Computed values

Q: What does HSE06 hybrid DFT give for Ni4Pt4MnFe [P4mm, #99] (remark: not the ground state)?
A: The calculated energy band gap is 0.00 eV.

Q: What does DFT (PBEsol) give for Co2Ru2TiHfSc2 [P4mm, #99] (+2.25% shear strain between [001] and [110])?
A: The calculated energy band gap is 0.00 eV.

Task: estimate the r2SCAN meta-GGA result for Ni4Sn [R-3m] (on the lattice of Cu4Sn).
Answer: calculated energy band gap 0.00 eV

Q: What does HSE06 hybrid DFT give for La2Mg3O6 [R3m, #160]?
A: The calculated energy band gap is 2.20 eV.

Q: What does MVS give for ZnSe (zinc selenide) [R-3m, #166]?
A: The calculated energy band gap is 2.98 eV.
In experiments on ZnSe (F-43m), the band gap is 2.8 eV (0 K).

Q: What does DFT-LDA give for InCuSeS [Cc, #9] (remark: doubtful: the gap is so narrow that the bands may be crossed or inverted)?
A: The calculated energy band gap is 0.03 eV.
In the lab, InCuSeS (alloy, I-42d) shows a band gap of 1.2 eV.

Task: estimate the CAM-B3LYP result for CdZrF6 (cadmium hexafluorozirconate) [P-31c, #163].
Answer: calculated energy band gap 11.32 eV

Task: estimate the MS-B86bl result for Ga2Ir2Fe2TiZr [I222, #23] (remark: doubtful: the gap is so narrow that the bands may be crossed or inverted).
Answer: calculated energy band gap 0.12 eV

Task: estimate the HSE06 hybrid DFT result for BiHfSc [P4/nmm, #129].
Answer: calculated energy band gap 0.00 eV

Task: estimate the GW (G0W0@HSE06) result for HfAg2Rb2S4 [C222, #21].
Answer: calculated energy band gap 3.37 eV

Q: What does revPBE0 give for SrPb5Te6 [C2/m] (-1.5% biaxial strain in the (001) plane)?
A: The calculated energy band gap is 2.14 eV.

Q: What does HSE06 hybrid DFT give for SnPb4Se2Te3 [Imm2, #44] (+3% biaxial strain in the (010) plane)?
A: The calculated energy band gap is 0.93 eV.

Task: estimate the rev-vdW-DF2 result for SnGeBi4Te8 [Cm, #8] (+3% uniaxial strain along [010], other dimensions held).
Answer: calculated energy band gap 0.19 eV

Task: estimate the M05 result for ZnS (zinc sulfide) [R3m, #160] (on the lattice of ZnSe).
Answer: calculated energy band gap 3.42 eV
When unstrained ZnS (phase not stated) is measured, the band gap is 3.54 eV (bulk).

Q: What does HSE06 hybrid DFT give for Cu6SrAs2 [P4/mmm, #123]?
A: The calculated energy band gap is 0.00 eV.

Q: What does MVS give for Ni7Mo [P-6m2, #187]?
A: The calculated energy band gap is 0.00 eV.

Q: What does HSE06 hybrid DFT give for PdUGe [P-62m, #189]?
A: The calculated energy band gap is 0.00 eV.

Task: estimate the DFT (PBEsol) result for IrBaGe [P4/nmm, #129].
Answer: calculated energy band gap 0.00 eV

Q: What does DFT-LDA give for PdMnSeS3 [Cm, #8] (+1.6% uniaxial strain along [010], other dimensions held)?
A: The calculated energy band gap is 0.00 eV.

Q: What does DFT-LDA give for hexagonal zirconium monoxide (at 15 GPa)?
A: The calculated energy band gap is 0.00 eV.

Q: What does HISS give for Ru4ZnGa5 [P4/mmm]?
A: The calculated energy band gap is 0.00 eV.

Q: What does HSE06 hybrid DFT give for CsAgCdSe2 [I-4m2]?
A: The calculated energy band gap is 1.74 eV.

Q: What does WC give for AgPt6Zr [P4/mmm, #123] (+2.4% biaxial strain in the (001) plane, other dimensions held)?
A: The calculated energy band gap is 0.00 eV.

Q: What does DFT (PBEsol) give for VTiCSi [P-3m1, #164] (-2.4% uniaxial strain along [0001], other dimensions held)?
A: The calculated energy band gap is 0.00 eV.